With GGA-PBEsol, we obtain for C5SiN8 (R-3m) a density of 3.524 g/cm^3, a nearest-neighbor distance averaged over all atoms of 1.446 Å, a cell length a of 4.813 Å, a length of lattice vector c of 14.11 Å and an average C-site bond length (first coordination sphere) of 1.705 Å.
Experimentally, Ag2O (Pn-3m) has a volume of 17.98 Å³/atom (diffraction). With GGA-PBE, we obtain for cubic disilver oxide a cell volume per atom of 18.8 Å^3/atom.
Calculations on the indium bismuth sulfide InBiS2 (P3m1) with GGA-PBE yield a cell volume per atom of 38.5 Å^3/atom.
Experimentally, BaTiO3 (R3m) at ambient pressure has a volume of 12.85 Å³/atom (diffraction). Calculations on rhombohedral barium metatitanate (pressurized to 4 GPa) with GGA-PBE yield a cell volume per atom of 13.0 Å^3/atom.
Calculations on Zr2SiPb (Pmn21) with PET-MAD-S 1.6 (machine-learned potential) yield a lowest ω_opt(Γ) (< 0 if imaginary) of 54.74 cm^-1.
When AlTaO4 (C2/m) is measured, the volume is 11.73 Å³/atom (diffraction). With SevenNet-l3i5 (machine-learned potential), we obtain for AlTaO4 (P1) a cell volume per atom of 12.9 Å^3/atom.
With GGA-PBEsol, we obtain for P2MnFeO6 (R3m) a density of 3.196 g/cm^3, a nearest-neighbor distance averaged over all atoms of 1.674 Å, a cell length a of 5.531 Å, a length of lattice vector c of 15.81 Å and an average distance from the P site to its 3 nearest neighbors of 1.607 Å.
With PET-MAD-S 1.6 (machine-learned potential), we obtain for the magnesium copper phosphide MgCuP (Pnma) (+3% [100]/[001] shear strain) an energy relative to the unstrained structure of 2.115 meV/atom and a stress in shear of 1.562 GPa.
With r²SCAN, we obtain for RhPt2 intermetallic (P-3m1) (+2.25% equibiaxial strain in (0001)) a DOS near E_F (about ±0.2 eV) of 1.776 states/eV per atom and an average Fermi velocity of 3.663 10⁵ m/s.
Calculations on niobium(IV) bromide (C2/m) (+4.5% equibiaxial strain in (100)) with r²SCAN+D3(BJ) yield a longest Br–neighbour distance in the first coordination sphere of 2.739 Å and a relative change in the (100) interplanar spacing of -4.678 %.
In experiments on CdSe (F-43m), the band gap is 1.7 eV (sphalerite, 300 K, direct). With PBE0, we obtain for zinc-blende CdSe (F-43m) a computed minimum direct band gap of 1.911 eV.
Calculations on Sc2GaAlO6 (R3) (on the lattice of In2GaAlO6) with SevenNet-0+D3(BJ) (machine-learned potential) yield a bulk modulus B of 158 GPa.
As measured, unstrained PdCo (phase not stated) has an ordered moment of 2 μB (for Co, neutron diffraction). With r²SCAN, we obtain for PdCo intermetallic (R-3m) (-1.5% equibiaxial strain in (0001)) (remark: not the ground state) a DOS near E_F (about ±0.4 eV) of 1.222 states/eV per atom and a maximum atom-resolved spin moment of 2.068 μB.
Calculations on the hafnium zirconium tantalum nitride Hf6ZrTaN8 (Fmm2) (+1% equibiaxial strain in (100)) with GGA-PBEsol yield a cell length a of 6.179 Å, a b-axis lattice constant of 10.89 Å, a length of lattice vector c of 10.87 Å, a density of 13.22 g/cm^3, a nearest-neighbor distance averaged over all atoms of 2.235 Å and a minimum first-shell coordination distance d_min of N of 2.216 Å.
With LDA, we obtain for the sodium aluminum phosphide Na3AlP2 (C2/c) (-4.5% equibiaxial strain in (001)) a harmonic mean of the directional hole effective masses of 1.220 m0.
Calculations on TiW3O8 (P2/m) with GGA-PBEsol yield a density of 9.245 g/cm^3, a nearest-neighbor distance averaged over all atoms of 1.967 Å, a cell length a of 4.878 Å, a b-axis lattice constant of 2.749 Å, a length of lattice vector c of 9.744 Å and a lattice angle β of the conventional cell of 91.01 °.
Calculations on Hf2GeSiO8 (Cmm2) with PET-OMat-S (machine-learned potential) yield a cell volume per atom of 10.7 Å^3/atom.
In the lab, KNbO3 (R3m) shows a highest zone-centre phonon of 600 cm⁻¹ (A1(TO) frequency). With GGA-PBE, we obtain for rhombohedral KNbO3 (R3m) (remark: without LO-TO splitting) a top zone-centre optical mode of 586 cm^-1.
With rev-vdW-DF2, we obtain for Ge2Sc2Te5 (P-3m1) a lowest ω_opt(Γ) (< 0 if imaginary) of -34.12 cm^-1.
With rev-vdW-DF2, we obtain for the titanium rhenium sulfide TiReS4 (P-6m2) (pressurized to 6 GPa) a DOS near E_F (about ±0.2 eV) of 0.762 states/eV per atom.
With PBE+D3(BJ), we obtain for ReSSe (P63mc) (pressurized to 1 GPa) a cell volume per atom of 17.6 Å^3/atom.
With GGA-PBEsol, we obtain for the hafnium zirconium tungsten carbide HfZr2WC4 (Cm) (ε_[001] = +0.5%, uniaxial) a cell length a of 10.69 Å, a b-axis lattice constant of 3.215 Å, a length of lattice vector c of 5.601 Å, a density of 10.39 g/cm^3, a nearest-neighbor distance averaged over all atoms of 2.241 Å and a minimum first-shell coordination distance d_min of C of 2.212 Å.
Calculations on Ti3MoAl8 intermetallic (Imm2) with MACE-MPA-0 (machine-learned potential) yield a Voigt–Reuss–Hill shear modulus of 67.86 GPa, a Hill-averaged Young's modulus of 173.5 GPa, a polycrystalline Poisson's ratio ν (Hill average) of 0.279, a polycrystalline P-wave velocity of 7.395 km/s, an aggregate shear-wave velocity V_S of 4.096 km/s and a Debye temperature from elastic constants of 543.9 K.
With GGA-PBEsol, we obtain for Cu4GaTaO8 (I-4m2) (remark: doubtful) a length of lattice vector c of 10.15 Å.
Calculations on In2ScGa2AlN6 (Cm) (+1% uniaxial strain along [001]) with GGA-PBEsol yield an electron effective mass of 0.20 m0.
With WC, we obtain for B2 ScPt (Pm-3m) a DOS near E_F (about ±0.2 eV) of 0.629 states/eV per atom and an average Fermi velocity of 6.877 10⁵ m/s.
With GGA-PBE, we obtain for the lutetium nickel silicide Lu2Ni3Si5 (Ibam) a cell volume per atom of 14.6 Å^3/atom.
Calculations on TiTaSeTe3 (P3m1) with r²SCAN (remark: doubtful: it includes the strain energy of another functional's geometry) yield a formation enthalpy of -0.67 eV atom⁻¹.
With GGA-PBEsol, we obtain for Ga3P2Sb (P3m1) a Debye temperature from elastic constants of 341.4 K.
Calculations on Mg2SSe (P3m1) with PBEsol+D3(BJ) yield a cell volume per atom of 24.1 Å^3/atom.
Calculations on PdCoGaAl intermetallic (P4mm) with GGA-PBE yield a cell volume per atom of 13.3 Å^3/atom.
With r²SCAN, we obtain for PtPdNi2 (C2/m) (+2% uniaxial strain along [100]) a DOS near E_F (about ±0.2 eV) of 0.649 states/eV per atom, an average Fermi velocity of 4.643 10⁵ m/s, a spin polarisation in the vicinity of the Fermi level of -48.89 % and a maximum atom-resolved spin moment of 0.962 μB.